| formula | symmetry | system | functional | remark | result | measured |
|---|---|---|---|---|---|---|
| Cu2InAlSe4 | P-3m1 | - | r²SCAN | - | conduction-band effective mass 0.32 m_0 | - |
| rhombohedral ordered Cd0.5Zn0.5O | R3m | - | GGA-PBEsol | - | lowest zone-center optical phonon frequency (negative if imaginary) 60.86 cm⁻¹ | - |
| tetragonal ScYN2 | P4/mmm | ε_[110] = +1.6%, uniaxial | rSCAN | - | volume per atom 13.2 A^3/atom | - |
| MgSiO3 | R3c | - | SevenNet-0 (machine-learned potential) | - | volume per atom 8.6 A^3/atom | MgSiO3 (Pbca): volume 10.40 Å³/atom (diffraction) |
| tetragonal NbZrC2 | P4/mmm | - | GGA-PBEsol | - | volume per atom 11.8 A^3/atom | - |
| tetragonal ZrLaKO4 | P4/nmm | - | GGA-PBEsol | - | VRH shear modulus G 41.57 GPa; VRH-averaged elastic modulus E 108.2 GPa; C11 167.8 GPa; C12 32.43 GPa; C13 73.46 GPa | - |
| In2AlN3 | P-3m1 | -1.2% uniaxial strain along [11-20] | GGA-PBE | - | hole effective mass mh* harmonically averaged over directions 0.642 m_0 | - |
| HfZrSi2 | P21/m | - | PET-OMAD-S (machine-learned potential) | - | volume per atom 17.0 A^3/atom | - |
| tetragonal TiSiO4 | P-421m | fixed GeSiO4 cell | GGA-PBE | - | mean nearest-neighbor separation 1.793 Å; average of the 6 shortest interatomic distances from the Ti site 1.930 Å | - |
| orthorhombic ordered SrHf0.5Ti0.5O3 | Pmm2 | - | GGA-PBE | - | volume per atom 13.4 A^3/atom | - |
| tetragonal ZnCd2Se3 | I4/mmm | fixed Eu2ZnSe3 cell | GGA-PBE | doubtful | density of states within about 0.2 eV of the Fermi energy 0.224 states/eV per atom | - |
| monoclinic VCo2Li3O6 | C2/m | ε_[010] = -3%, uniaxial | GGA-PBEsol | - | volume per atom 8.0 A^3/atom | - |
| InTe | - | sheet | GGA-PBEsol | - | electron affinity (EA) 3.87 eV | - |
| Ge3SiO8 | Immm | -2.4% uniaxial strain along [100] | GGA-PBE | - | volume per atom 9.3 A^3/atom | - |
| cubic ordered Ca0.5Sr0.5TiO3 | Fm-3m | - | DFT-LDA | - | VRH shear modulus G 121.5 GPa; VRH-averaged elastic modulus E 303.7 GPa; C11 390.8 GPa; C12 108.5 GPa; C44 109.8 GPa | - |
| triclinic Ge2HfSiN4O2 | P1 | ε_[010] = +1%, uniaxial | GGA-PBEsol | - | hole effective mass mh* harmonically averaged over directions 3.197 m_0 | - |